Simulation summary

## Ni₄B₃ (C2/c), (100) biaxial strain, ε = +1.5%
PBE results
lattice constant a: 6.302 Å
cell length b: 4.967 Å
c: 7.965 Å
ρ: 7.274 g/cc
mean nearest-neighbour (NN) spacing: 2.002 Å
min. B–1NN distance: 1.877 Å
experiment: Ni4B3 (C2/c): a = 6.428, b = 4.88, c = 7.819 Å (crystal structure refinement, on the paper's own axes); unstrained Ni4B3 (monoclinic, C2/c): density = 7.43 g/cm³ (theoretical density)

## InBaPI₂ (P6̄m2), at p = 6 GPa
rVV10 results
lattice constant a: 4.201 Å
c: 11.38 Å
ρ: 5.129 g/cc
mean nearest-neighbour (NN) spacing: 2.950 Å
average distance from the In site to its 3 nearest neighbors: 2.425 Å